Computed values

Task: estimate the optB88-vdW result for Nb4CoNi3Si4 (space group Pm).
Answer: calculated band gap 0.0 eV

Q: What does r²SCAN give for ZnTe (space group P6_3mc) (started as P63mc (form 2))?
A: The energy relative to the P63mc (form 1) structure is 0.510 meV/atom.

Task: estimate the optB88-vdW result for Cu2Sn2Te3 (space group P21/c) (remark: doubtful: the average over energy may be far from the value at the Fermi level itself, and can even change the other way).
Answer: density of states within about 0.4 eV of the Fermi level 0.263 states/eV per atom

Q: What does r2SCAN+D3(BJ) give for BiAsS3 (space group R3m)?
A: The formation energy is -0.3 eV/atom.

Q: What does SOGGA give for TiMoS2Te2 (space group P-6m2) (remark: doubtful: it includes the strain energy of another functional's geometry)?
A: The formation energy is -0.7 eV/atom.

Task: estimate the HSE06+D3(BJ) result for C4H5BrClN3 (space group P-1).
Answer: calculated band gap 3.5 eV

Q: What does r²SCAN give for Rb4SnPb3Br12 (space group I4/m)?
A: The volume is 39 Å³/atom.

Q: What does GGA-PBEsol give for CuSn2Sb3 (space group Cc) (at 2 GPa)?
A: The volume is 30 Å³/atom.

Task: estimate the HSE06+D3 result for HgGaBr4 (space group P-1) (+3% biaxial strain in the (001) plane).
Answer: calculated smallest direct gap 3.539 eV, energy relative to the unstrained cell 1.652 meV/atom and mean in-plane stress, positive in tension 0.328 GPa

Q: What does PET-OMAD-S (machine-learned potential) give for WNb6 (space group C2/m)?
A: The formation energy is 0.0 eV/atom.

Q: What does HSE06+D3 give for C4H6N6O3 (space group C2/c)?
A: The lattice constant a is 12.76 Å, the lattice constant b is 8.729 Å, the lattice constant c is 7.103 Å, the density is 1.683 g/cm³, the mean distance to the nearest neighbour is 1.144 Å and the β of the conventional cell is 111.8 °.
Experimentally, it has a = 12.844, b = 8.919, c = 6.988 Å (100 K, X-ray diffraction, on the paper's own axes).

Q: What does GGA-PBEsol give for Ni2GeO4 (space group Fd-3m) (at 2.5 GPa)?
A: The onset of strong absorption (10 per μm) is 1.181 eV, the reflectance at 589 nm is 18.67 %, the refractive index at 589 nm is 2.267, the extinction coefficient at 589 nm is 0.690, the refractive index at 193 nm is 1.464 and the extinction coefficient at 193 nm is 1.040.